Simulation summary

In the lab, MgCr2O4 (Fd-3m) shows an ordered moment of 2.63 μB (for Cr, 4.2 K). spinel MgCr2O4 was studied in PBE0, where its spin moment of Cr equals 2.46 μB.
Within HSEsol, CrP4 (space group C2/c) is found to have a spin moment of Cr of 1.68 μB.
Within optB86b-vdW, kalininite (ZnCr2S4) is found to have a spin moment of Cr of 2.60 μB.
In the lab, CrSb2 (Pnnm) shows an ordered moment of 1.94 μB (for Cr, by neutron diffraction). Within PBE0, CrSb2 (space group Pnnm) is found to have a spin moment of Cr of 3.42 μB.